DFT results

SiTi (I-4m2) by PBEsol -> volume 15.6 Å³/atom
MgNb₃ (Pm3̄n), ε_biax = +2% in the (001) plane by PBEsol -> density of states within about 0.2 eV of the Fermi level 1.277 states/eV per atom, energy relative to the unstrained cell 1.345 meV/atom, mean in-plane stress, positive in tension 2.327 GPa
W2Mo2S3Te5 (Pm), -3.6% biaxial strain in the (001) plane by rev-vdW-DF2 -> mean in-plane stress, positive in tension -8.037 GPa
Zr₄CN₃ (R3̄m), ε_biax = +2.4% in the (0001) plane by PW91 -> density of states within about 0.2 eV of the Fermi level 0.305 states/eV per atom
Hf₃FeSi₃ (Pnma) by PBE -> magnetic moment 0.00 μB/atom
ReMoO₆ (P4mm) by PBEsol -> elastic constant C33 344.5 GPa, elastic constant C44 63.86 GPa, Poisson's ratio (Hill average) 0.295, longitudinal speed of sound in a polycrystal 7.851 km/s, transverse speed of sound in a polycrystal 4.231 km/s, elastic Debye temperature 590.5 K
CoCu (P6̄m2) by PBEsol -> formation energy 0.16 eV/atom
ZrNb5N6 (Cmmm), at 12 GPa by PBE -> density of states within about 0.4 eV of the Fermi level 0.440 states/eV per atom
Si₆Ge₅Sn (Cm) by PBEsol (remark: doubtful: it includes the strain energy of another functional's geometry) -> formation energy 0.05 eV/atom
Mg2ZnCl6 (C2/m), +1% biaxial strain in the (100) plane by PBE+D3(BJ) -> volume 22.1 Å³/atom
anatase TiO₂ (I4₁/amd), under an applied pressure of 9 GPa by GW (G0W0 from PBE) -> calculated smallest direct gap 4.015 eV [observed: TiO2 (anatase, I41/amd) at ambient pressure: smallest direct gap = 3.5 eV]
rutile WO₂ (P4₂/mnm) by r2SCAN -> volume 11.0 Å³/atom [observed: WO2 (P21/c): volume = 11.09 Å³/atom (diffraction)]